WVC2 (P-6m2) by DFT (r2SCAN) → C13 160.2 GPa, C33 844.5 GPa, C44 166.6 GPa, Drude plasma energy ħω_p averaged over directions 3.931 eV, Drude plasma frequency for light polarized in the basal plane 4.475 eV, c-axis Drude plasma frequency 2.512 eV
TiSiC2 (R3m) by DFT (PBE) → C13 94.49 GPa, C33 360.8 GPa, C44 29.30 GPa, ν (Hill average) 0.331
CdH2O2 (P-3m1) by PBE+D3(BJ) → C13 22.66 GPa, C33 54.48 GPa, C44 17.57 GPa, ν (Hill average) 0.291
CaHg2 (P6/mmm) by DFT (PBEsol) → C13 22.25 GPa, C33 48.09 GPa, C44 15.06 GPa, ν (Hill average) 0.306, longitudinal acoustic velocity (polycrystalline average) 2.729 km s⁻¹, shear sound speed (polycrystalline) 1.442 km s⁻¹
ordered Ga0.5Al0.5N (R3m) by DFT (PBEsol) → C13 84.62 GPa, C33 414.4 GPa, C44 95.56 GPa, ν (Hill average) 0.259, HV (empirical estimate) 16.91 GPa, longitudinal acoustic velocity (polycrystalline average) 8.526 km s⁻¹
InAl2PAs2 (I-4m2) by DFT (PBEsol) → C13 54.76 GPa, C33 99.73 GPa, C44 45.99 GPa, ν (Hill average) 0.284, HV (empirical estimate) 5.393 GPa, longitudinal acoustic velocity (polycrystalline average) 5.381 km s⁻¹
TiAgRu2 (I-4m2) by DFT (PBEsol) → C13 180.0 GPa, C33 320.8 GPa, C44 132.4 GPa, Drude plasma energy ħω_p averaged over directions 3.828 eV, Drude plasma frequency for light polarized in the basal plane 4.140 eV, c-axis Drude plasma frequency 3.111 eV
HfTaC2 (P4/mmm) by DFT (r2SCAN) → C13 120.3 GPa, C33 647.8 GPa, C44 203.5 GPa, Drude plasma energy ħω_p averaged over directions 6.703 eV, Drude plasma frequency for light polarized in the basal plane 6.542 eV, c-axis Drude plasma frequency 7.013 eV
NbW2 (I4/mmm) by DFT (PBEsol) → C13 179.8 GPa, C33 451.8 GPa, C44 112.0 GPa, ν (Hill average) 0.305, longitudinal acoustic velocity (polycrystalline average) 5.284 km s⁻¹, shear sound speed (polycrystalline) 2.797 km s⁻¹
Li2CN2 (I4/mmm) by DFT (PBEsol) → C13 43.69 GPa, C33 139.6 GPa, C44 6.45 GPa, ν (Hill average) 0.365
ZrTaCN (P4/mmm) by DFT (PBEsol) → C13 105.6 GPa, C33 745.7 GPa, C44 164.0 GPa, Drude plasma energy ħω_p averaged over directions 7.680 eV, Drude plasma frequency for light polarized in the basal plane 7.493 eV, c-axis Drude plasma frequency 8.041 eV
MgInAlO4 (R3m) by DFT (PBEsol) → C13 115.3 GPa, C33 268.0 GPa, C44 70.30 GPa, ν (Hill average) 0.322, longitudinal acoustic velocity (polycrystalline average) 7.266 km s⁻¹, shear sound speed (polycrystalline) 3.724 km s⁻¹
wurtzite ZnO (P63mc), -1.5% biaxial strain in the (0001) plane by DFT (PBEsol) → C13 121.4 GPa, C33 246.9 GPa, C44 32.42 GPa, energy relative to the unstrained structure 4.299 meV atom⁻¹, mean in-plane stress (negative in compression) -3.213 GPa, ν (Hill average) 0.387; vs measured: unstrained ZnO (P63mc): C13 105.1 GPa (single crystal), C33 210.9 GPa (single crystal); unstrained ZnO (wurtzite, P63mc): C44 42 GPa; unstrained ZnO (zincite, P63mc): Poisson's ratio 0.357
anatase (titania) by DFT (PBEsol) → C13 148.8 GPa, C33 192.2 GPa, C44 45.29 GPa, ν (Hill average) 0.364, longitudinal acoustic velocity (polycrystalline average) 8.272 km s⁻¹, shear sound speed (polycrystalline) 3.830 km s⁻¹; vs measured: TiO2 (phase not stated): Poisson's ratio 0.268 (single crystal); TiO2 (rutile, P42/mnm): longitudinal speed of sound 9.2 km/s (single crystal, 298 K, Hill average from single-crystal constants, Brillouin scattering), transverse speed of sound 5.076 km/s (single crystal, 298 K, Hill average from single-crystal constants, Brillouin scattering)
PtAgCu2 (I-4m2) by DFT (PBEsol) → C13 160.1 GPa, C33 225.1 GPa, C44 62.66 GPa, Drude plasma energy ħω_p averaged over directions 6.575 eV, Drude plasma frequency for light polarized in the basal plane 6.546 eV, c-axis Drude plasma frequency 6.632 eV
HgZn2SSe2 (I-4m2) by DFT (PBEsol) → C13 54.81 GPa, C33 84.31 GPa, C44 31.84 GPa, ν (Hill average) 0.337, longitudinal acoustic velocity (polycrystalline average) 3.920 km s⁻¹, shear sound speed (polycrystalline) 1.942 km s⁻¹
2H-tin(IV) sulfide (P-3m1), -2% biaxial strain in the (0001) plane by PBE+D3(BJ) → C13 14.29 GPa, C33 33.16 GPa, C44 9.64 GPa, energy relative to the unstrained structure 9.113 meV atom⁻¹, mean in-plane stress (negative in compression) -3.218 GPa, ν (Hill average) 0.252; vs measured: unstrained SnS2 (2H (also labelled 1T), trigonal berndtite, P-3m1): C33 39 GPa (single crystal, 295 K, rho*v_L^2 from time-domain Brillouin scattering velocity)
ZrNbCN (P3m1) by DFT (PBEsol) → C13 147.9 GPa, C33 572.5 GPa, C44 125.1 GPa, Drude plasma energy ħω_p averaged over directions 3.644 eV, Drude plasma frequency for light polarized in the basal plane 3.047 eV, c-axis Drude plasma frequency 4.612 eV
wurtzite aluminum nitride, +2% biaxial strain in the (0001) plane by DFT (PBEsol) → C13 100.3 GPa, C33 295.9 GPa, C44 118.9 GPa, energy relative to the unstrained structure 11.14 meV atom⁻¹, mean in-plane stress (negative in compression) 8.333 GPa, ν (Hill average) 0.232; vs measured: unstrained AlN (P63mc): Poisson's ratio 0.25 (ceramic, hot-pressed); unstrained AlN (wurtzite, P63mc): C13 100 GPa (300 K), C33 398 GPa, C44 125 GPa (298 K)
YAlN2 (P3m1), -2% biaxial strain in the (0001) plane by DFT (PBEsol) → C13 115.6 GPa, C33 246.6 GPa, C44 19.25 GPa, energy relative to the unstrained structure 6.426 meV atom⁻¹, mean in-plane stress (negative in compression) -3.745 GPa, ν (Hill average) 0.384
hexagonal close-packed lutetium by DFT (r2SCAN) → C13 20.14 GPa, C33 90.10 GPa, C44 27.71 GPa, Drude plasma energy ħω_p averaged over directions 4.094 eV, Drude plasma frequency for light polarized in the basal plane 3.411 eV, c-axis Drude plasma frequency 5.197 eV; vs measured: C13 28 GPa (single crystal), C33 80.86 GPa (single crystal, ultrasonic), C44 27.74 GPa (hcp, single crystal, 147.4 K)
HgBeS2 (R3m) by DFT-LDA → C13 58.70 GPa, C33 183.0 GPa, C44 31.11 GPa, ν (Hill average) 0.324, longitudinal acoustic velocity (polycrystalline average) 4.359 km s⁻¹, shear sound speed (polycrystalline) 2.223 km s⁻¹
NbRuRhAl (P4mm) by DFT (PBEsol) → C13 193.0 GPa, C33 305.5 GPa, C44 110.7 GPa, Drude plasma energy ħω_p averaged over directions 4.868 eV, Drude plasma frequency for light polarized in the basal plane 5.021 eV, c-axis Drude plasma frequency 4.545 eV
NbRuRhCu (P4mm) by DFT (PBEsol) → C13 166.9 GPa, C33 414.8 GPa, C44 95.97 GPa, Drude plasma energy ħω_p averaged over directions 4.018 eV, Drude plasma frequency for light polarized in the basal plane 4.314 eV, c-axis Drude plasma frequency 3.349 eV
AlB2-type yttrium diboride by DFT (PBEsol) → C13 86.58 GPa, C33 350.5 GPa, C44 171.9 GPa, ν (Hill average) 0.144, longitudinal acoustic velocity (polycrystalline average) 8.666 km s⁻¹, shear sound speed (polycrystalline) 5.588 km s⁻¹
tetragonal perovskite PTO, +2% biaxial strain in the (001) plane by DFT (PBEsol) → C13 69.64 GPa, C33 83.41 GPa, C44 6.49 GPa, energy relative to the unstrained structure 4.526 meV atom⁻¹, ν (Hill average) 0.367; vs measured: unstrained PbTiO3 (P4mm): C33 105 GPa (single crystal, Brillouin scattering); unstrained PbTiO3 (perovskite, P4mm): Poisson's ratio 0.2 (ceramic, approximate); unstrained PbTiO3 (tetragonal, P4mm): C13 70 GPa, C44 69 GPa
ordered Mg0.5Zn0.5O (R-3m) by DFT (PBEsol) → C13 99.42 GPa, C33 318.9 GPa, C44 70.73 GPa, ν (Hill average) 0.287, longitudinal acoustic velocity (polycrystalline average) 7.376 km s⁻¹, shear sound speed (polycrystalline) 4.031 km s⁻¹
NiRhAl2 (P4/mmm) by DFT (PBEsol) → C13 161.5 GPa, C33 246.3 GPa, C44 123.0 GPa, Drude plasma energy ħω_p averaged over directions 5.310 eV, Drude plasma frequency for light polarized in the basal plane 5.381 eV, c-axis Drude plasma frequency 5.166 eV
BaCa2Sb2 (P-3m1) by DFT (PBEsol) → C13 22.60 GPa, C33 39.43 GPa, C44 24.86 GPa, ν (Hill average) 0.269, longitudinal acoustic velocity (polycrystalline average) 3.684 km s⁻¹, shear sound speed (polycrystalline) 2.070 km s⁻¹
Mo2RuCu (P4mm) by DFT (PBEsol) → C13 200.2 GPa, C33 421.8 GPa, C44 47.60 GPa, Drude plasma energy ħω_p averaged over directions 4.045 eV, Drude plasma frequency for light polarized in the basal plane 4.012 eV, c-axis Drude plasma frequency 4.112 eV
TaW2 (I4/mmm) by DFT (r2SCAN) → C13 185.0 GPa, C33 443.8 GPa, C44 115.5 GPa, Drude plasma energy ħω_p averaged over directions 6.611 eV, Drude plasma frequency for light polarized in the basal plane 6.829 eV, c-axis Drude plasma frequency 6.153 eV
rhombohedral LAO (R-3c), at 9 GPa by DFT (PBEsol) → C13 127.7 GPa, C33 471.2 GPa; vs measured: LaAlO3 (R-3c) at ambient pressure: C13 93 GPa (Brillouin scattering and ultrasound), C33 411 GPa (Brillouin scattering and ultrasound)